crystal & space group & case & functional & volume [Å³ per atom] & experiment \\
\hline
arsenopyrite FeAsS & - & (100) plane strained biaxially by -2% & LDA & 13.2 & unstrained FeAsS (P21/c): volume = 14.62 Å³/atom (diffraction) \\
MgTiO3 & Imma & - & PBEsol & 10.1 & MgTiO3 (R-3): volume = 10.26 Å³/atom (diffraction) \\
orthorhombic MgHgHF3 & Cmcm, No. 63 & - & SevenNet-0 (machine-learned potential) & 14.2 & - \\
triclinic Ag2MgHgAs2S6 & P1, No. 1 & -1.5% axial strain in the [100] direction & r2SCAN & 22.1 & - \\
SiGe & I-4m2 & - & r2SCAN & 16.9 & - \\
CsCl-type RuSi & Pm-3m & - & PW91 & 12.8 & - \\
tetragonal Sr2PbTi3O9 & P4/mmm, No. 123 & (001) plane strained biaxially by -1% & r2SCAN & 11.9 & - \\
rhombohedral Al2TeSe & R3m, No. 160 & - & PBE+D3(BJ) & 27.5 & - \\